Calculated properties

cubic perovskite calcium hafnium oxide (Pm-3m, no. 221), at p = 3 GPa
functional: PET-OMat-S+D3(BJ) (machine-learned potential)
volume per atom: 13.4 A^3/atom

hcp elemental rhodium (P63/mmc, no. 194), +2.4% strain applied along the [11-20] axis
functional: GGA-PBEsol
volume per atom: 13.8 A^3/atom
observed: unstrained Rh (Fm-3m): volume = 13.75 Å³/atom (diffraction)